Computed values

Ga2In2STe3 (Cmcm) | vdW-DF2 | calculated E_g: 0.2 eV
Mo5Ga2C3 (R-3m) | r2SCAN meta-GGA | calculated E_g: 0.0 eV
C28H24N2O4S4 (P-1) | rVV10 (remark: doubtful: the cell isn't fully relaxed) | calculated E_g: 1.0 eV
Mo3Ni2O8 (P6_3mc), +2% biaxial strain in the (0001) plane | r2SCAN meta-GGA (remark: doubtful: this method may have relaxed the cell to another structure than the given one) | calculated E_g: 0.0 eV [expt.: unstrained Mo3Ni2O8 (polar hexagonal A2Mo3O8 (kamiokite type), P63mc): band gap 1.7 eV (single crystal, optical transmittance)]
Fe2GaInNi12 (I4/mmm) | PBEsol+DMFT | calculated E_g: 0.0 eV
Sb3S4 (R-3m) | HSE06+D3(BJ) | calculated E_g: 0.0 eV
C4Cu2KNa (P4/mmm) | r2SCAN meta-GGA | calculated E_g: 1.6 eV
4H-SZn | HSE06 hybrid DFT | calculated E_g: 3.3 eV [expt.: band gap 3.85 eV (4H)]
Cr2HgO4 (I4_1/amd), -3% biaxial strain in the (100) plane, other dimensions held | DFT-LDA | calculated E_g: 0.2 eV
GaO6Y3 (Cmc2_1), at 2.5 GPa | r2SCAN meta-GGA | calculated E_g: 4.4 eV [expt.: GaO6Y3 (Cmc21) at ambient pressure: band gap 5.49 eV (powder, UV-visible absorption)]
BaHLuTe2 (P4/mmm), on the lattice of BaLuTe2F | HSE06 hybrid DFT | calculated E_g: 1.6 eV
In6O12W (R-3) | PBE0@PBE | calculated E_g: 4.3 eV
MoSe2Te6W3 (P3m1) | HSE12 | calculated E_g: 0.7 eV
As2LaNi (P4/nmm) | r2SCAN meta-GGA | calculated E_g: 0.0 eV
CuMg4Pd3 (R-3m) | r2SCAN meta-GGA | calculated E_g: 0.0 eV
Fe2Pd3 (Cmcm), spins up-down-up-down | HSE06 hybrid DFT | calculated E_g: 0.0 eV